Ga2AsCl [Pmn21], +2% biaxial strain in the (001) plane, other dimensions held; PBEsol; average nearest-neighbour interatomic distance 2.440 Å; smallest first-neighbour distance of chlorine 2.500 Å; longest Cl–neighbour distance in the first coordination sphere 2.594 Å
WS2 [P6_3/mmc], [11-20] axis strained by +2%, remaining dimensions unchanged; GW (G₀W₀@PBE); calculated bandgap energy 1.35 eV [experiment: unstrained WS2 (2H, P63/mmc): band gap 1.35 eV (single crystal, 300 K, indirect, optical absorption)]
β-InSe, -0.8% (0001) biaxial strain; MACE-MPA-0+D3(BJ) (machine-learned potential) (remark: without LO-TO splitting); highest optical phonon frequency at Γ 226 cm-1 [experiment: unstrained InSe (P63/mmc): highest zone-centre phonon 227 cm⁻¹ (micro-Raman at room temperature)]
ordered PtTe0.5Se1.5 [P2/m], (001) biaxial strain, ε_∥ = +2%, ε_⊥ = 0; r²SCAN+D3(BJ) (remark: doubtful); average DOS within approximately ±0.4 eV of the Fermi level 0.237 states/eV per atom
Sn2P [I4_1/amd], +2.25% (001) biaxial strain; PET-MAD-S 1.6 (machine-learned potential); strain energy per atom 6.937 meV/atom; mean in-plane normal stress in the tension-positive convention 2.089 GPa
SnZn4Se5 [R-3m]; PBE; average DOS within approximately ±0.2 eV of the Fermi level 0.123 states/eV per atom
PdCoRu2Si8 [R3m]; PBEsol; formation energy -0.39 eV atom⁻¹
ordered PbS0.5Se0.5 [R-3m], +0.75% (0001) biaxial strain; PET-MAD-S 1.6 (machine-learned potential); strain energy per atom 0.633 meV/atom; mean in-plane normal stress in the tension-positive convention 0.475 GPa
TiMoVN3 [Imm2], at 6 GPa; SCAN; average DOS within approximately ±0.2 eV of the Fermi level 0.598 states/eV per atom
D03 Ni3Sb; PET-OMat-S (machine-learned potential); atomic volume 12.9 Å^3/atom [experiment: Ni3Sb (Pmmn): volume 13.02 Å³/atom (diffraction)]
Pt6GeSi2 [P-6]; rSCAN; average DOS within approximately ±0.2 eV of the Fermi level 0.190 states/eV per atom
H4MgCdO4, 2D slab, +2% in-plane biaxial strain; HSE06@PBE; calculated bandgap energy 4.22 eV
Cu2FeSnSe4 [I-42m]; LDA; atomic volume 22.0 Å^3/atom
CoCu2Al3 [P4/mmm]; PBEsol; formation energy -0.36 eV atom⁻¹
YCd4SbO4 [P4/mmm], at 2.5 GPa; PBEsol; atomic volume 17.0 Å^3/atom
MnBaGe [P4/nmm], -0.8% (001) biaxial strain; PBE; average DOS within approximately ±0.2 eV of the Fermi level 0.532 states/eV per atom; maximum local spin moment 3.380 μB; strain energy per atom 0.588 meV/atom; mean in-plane normal stress in the tension-positive convention -0.373 GPa [experiment: unstrained MnBaGe (P4/nmm): ordered moment 3.7 μB (powder, for Mn, neutron diffraction)]
HfSiC2 [P63mc]; SevenNet-l3i5 (machine-learned potential); atomic volume 13.6 Å^3/atom
2H beta-GaSe, (0001) biaxial strain, ε_∥ = -2.25%, ε_⊥ = 0; r²SCAN0; calculated direct band gap 3.201 eV [experiment: unstrained GaSe (P63/mmc): smallest direct gap 1.97 eV (powder, diffuse reflectance)]
cubic BiAlO3; PBE; ρ 8.649 g/cm³; average nearest-neighbour interatomic distance 2.053 Å; cell parameter a 3.792 Å; average Al-site bond length (6 nearest neighbors) 1.896 Å [experiment: BiAlO3 (perovskite, R3c): density 8.201 g/cm³ (from unit-cell volume)]
SnHfO4 [P2_1/c]; PW91; calculated bandgap energy 1.98 eV
ordered PbS0.5Te0.5 [C2/m], ordered variant in C2/m; r²SCAN (remark: doubtful: it includes the strain energy of another functional's geometry); formation energy -0.56 eV atom⁻¹
ScGa2BN4 [P3m1]; LDA; calculated bandgap energy 1.86 eV
NbVC2 [P-6m2], fixed TaNbC2 cell; MACE-MPA-0 (machine-learned potential); wavenumber of the lowest-lying optical phonon at the Brillouin zone centre (negative if imaginary) 144.6 cm-1
B2 AlRu [Pm-3m]; PET-MAD-S 1.6 (machine-learned potential); atomic volume 13.2 Å^3/atom [experiment: volume 13.39 Å³/atom (diffraction)]
Pb5SnGe6 [P-4m2]; PBE; ρ 6.689 g/cm³; average nearest-neighbour interatomic distance 2.769 Å; cell parameter a 4.530 Å; cell parameter along the c axis 19.24 Å; average Pb-site bond length (4 nearest neighbors) 2.785 Å
ZnMgGe2O6 [R3], -0.8% axial strain in the [11-20] direction; PBE+D3(BJ); atomic volume 10.1 Å^3/atom
AlCu [R-3m], +1% uniaxial strain along [0001]; AM05; average DOS within approximately ±0.2 eV of the Fermi level 0.331 states/eV per atom; mean Fermi velocity ⟨v_F⟩ 9.222 10⁵ m/s
Fe2MoB4 [Immm], [001] axis strained by +1.5%, remaining dimensions unchanged; LAK (remark: doubtful: the cells may be in different spin or electronic states, so their differences needn't come from the stated change); net spin moment 0.55 μB per atom
SnSi6C7 [R3m], -2% (11-20) biaxial strain; PBE; effective mass of electrons 0.40 mₑ
ordered Sn0.25Ge0.75O2 [C2]; PBEsol; average Ge-site bond length (4 nearest neighbors) 1.758 Å
AuTaN2 [R-3m]; r²SCAN; formation energy -0.62 eV atom⁻¹
CdTl2GeTe4 [I-42m], +2% axial strain in the [001] direction; PBE; calculated direct band gap 0.494 eV